{"compound": "Cu3Au-type VPt3", "observed": "volume = 14.49 Å³/atom (diffraction)", "method": "r²SCAN", "cell volume per atom [A^3/atom]": 15}
{"compound": "Ti3CoNi4Si4", "space_group": "Pm", "method": "PBE", "calculated Eg [eV]": 0.0}
{"compound": "HfZrO4", "space_group": "Pmmn", "system": "+2% biaxial strain in the (001) plane", "method": "HSE06@PBE", "calculated direct gap Eg,dir [eV]": 5.953}
{"compound": "HfZrTi2N4", "space_group": "Cmmm", "system": "+3% biaxial strain in the (001) plane", "method": "r²SCAN", "unit-cell parameter a [Å]": 6.447, "length of lattice vector b [Å]": 9.093, "c-axis length [Å]": 3.071, "volumetric mass density [g/cm³]": 7.775, "mean NN distance [Å]": 2.219, "shortest center-to-vertex distance in the Zr coordination polyhedron [Å]": 2.257}